Computed values

HgZnSTe (R3m, No. 160) by DFT-LDA => bulk modulus 73 GPa
TaVH (Cm, No. 8), -2% biaxial strain parallel to (001) by PET-OMat-S (machine-learned potential) => volume 11 Å³ per atom
NbAlB4 (Pmmm) by revPBE => volume 9 Å³ per atom
Nb7Co6 mu phase, -1% biaxial strain parallel to (0001) by GGA-PBEsol => density of states within about 0.4 eV of the Fermi level 1.061 states/eV per atom, energy relative to the unstrained cell 3.782 meV/atom, mean in-plane stress, positive in tension -4.193 GPa
In5AlAs6 (P3m1) by PET-OMat-S (machine-learned potential) => volume 29 Å³ per atom
tetragonal PbTiO3 by HSE06 hybrid DFT => theoretical smallest direct gap 3.557 eV
MnPS3 (C2/m, No. 12), +1.5% axial strain along [010] at fixed cross-section by DFT-LDA (remark: doubtful) => hole mass (harmonic mean over directions) 1.522 m_e
hexagonal-diamond Ge (P6_3/mmc, No. 194), +1.2% biaxial strain parallel to (0001) by GGA-PBEsol => energy relative to the unstrained cell 3.186 meV/atom, mean in-plane stress, positive in tension 1.821 GPa
Sc2InAlO6 (R3, No. 146), in the Sc2GaAlO6 lattice by GGA-PBE => mean distance to the nearest neighbour 1.954 Å, mean distance from the In site to its 6 nearest neighbours 2.172 Å
BaSrZr2Te6 (P-6m2, No. 187) by PET-OMat-S (machine-learned potential) => volume 34 Å³ per atom
Na2CuF4 (P2_1/c, No. 14) by PBE+D4 => net moment 0.1 μB per atom
YSe2VO8 (Aem2) by PBE+U => lattice constant a 10.84 Å, lattice constant b 7.342 Å, lattice constant c 8.177 Å [experiment: a = 10.404, b = 7.59, c = 7.834 Å (298 K, diffraction, on the paper's own axes)]
InS (Fm-3m, No. 225) by GGA-PBEsol => density of states within about 0.2 eV of the Fermi level 0.486 states/eV per atom
zinc-blende GaSb (F-43m) by GGA-PBE => Vickers hardness (empirical estimate) 4.317 GPa, longitudinal speed of sound in a polycrystal 3.956 km/s, transverse speed of sound in a polycrystal 2.324 km/s, elastic Debye temperature 246.7 K [experiment: Knoop hardness = 4.5 GPa, longitudinal speed of sound = 4.3 km/s, transverse speed of sound = 2.52 km/s, Debye temperature = 270 K (ZnS type)]
Sc2AlN3 (C2/m, No. 12) by GGA-PBE => mean distance from the Al site to its 6 nearest neighbours 2.161 Å
Hf2MoCN2 (P-3m1, No. 164) by SevenNet-0 (machine-learned potential) => volume 11 Å³ per atom
GdReB4 (Pbam, No. 55) by PBE+U => net moment 1.2 μB per atom
Rb2AgSb (Cmcm, No. 63) by GGA-PBEsol (remark: doubtful) => hole mass (harmonic mean over directions) 2.243 m_e
Pt3NiSi8 (Cmmm), at 5 GPa by optB88-vdW => density of states within about 0.4 eV of the Fermi level 0.302 states/eV per atom
Ta4WHfC6 (P3m1) by PET-OMAD-S (machine-learned potential) => shear modulus (Hill average) 159.7 GPa, Young's modulus (Hill average) 407.5 GPa, elastic constant C11 505.4 GPa, elastic constant C12 178.1 GPa, elastic constant C13 226.7 GPa, elastic constant C33 450.8 GPa
TiMoRu2Si2 (Pmc2_1, No. 26) by GGA-PBEsol => volume 14 Å³ per atom
HfTi2 (C2/m, No. 12), uniaxial strain ε = +1.2% along [001] by GGA-PBE => volume 19 Å³ per atom
scheelite SrWO4 (I4_1/a, No. 88), -4.5% biaxial strain parallel to (001), zero out-of-plane strain by r2SCAN meta-GGA => hole mass (harmonic mean over directions) 2.118 m_e, energy relative to the unstrained cell 43.37 meV/atom, mean in-plane stress, positive in tension -11.38 GPa
RuW2NbO8 (Cmmm, No. 65) by GGA-PBE => volume 11 Å³ per atom
Cu2Te (F-43m, No. 216) by GGA-PBEsol => density of states within about 0.2 eV of the Fermi level 0.268 states/eV per atom, mean Fermi velocity 4.995 10⁵ m/s
HfTi2WN4 (P3m1), at 4.5 GPa by GGA-PBE => volume 10 Å³ per atom
Sr2VSnS6 (P-3m1), at 3 GPa by GGA-PBEsol => change in volume -6.208 %
B2 TiRu (Pm-3m, No. 221) by MACE-MPA-0 (machine-learned potential) => volume 15 Å³ per atom [experiment: volume = 14.42 Å³/atom (diffraction)]
NiAs-type MoN (P63/mmc) by GGA-PBE => density of states within about 0.2 eV of the Fermi level 0.838 states/eV per atom, mean Fermi velocity 3.583 10⁵ m/s, shear modulus (Hill average) 118.7 GPa, Young's modulus (Hill average) 318.8 GPa, elastic constant C11 545.5 GPa, elastic constant C12 242.7 GPa [experiment: MoN (P63mc): shear modulus = 190 GPa (ultrasonic sound velocities)]
Lu6Co2In (Immm, No. 71) by GGA-PBE => lattice constant a 9.228 Å, lattice constant b 9.358 Å, lattice constant c 9.769 Å
Li7TaO6 (R3), +3% uniaxial strain along [0001] by DFT-LDA => volume 9 Å³ per atom
CaHgCl3 (R3c, No. 161) by GGA-PBEsol => density 4.169 g/cm³, mean distance to the nearest neighbour 2.761 Å, lattice constant a 7.052 Å, lattice constant c 19.25 Å, mean distance from the Cl site to its first shell of neighbours 2.737 Å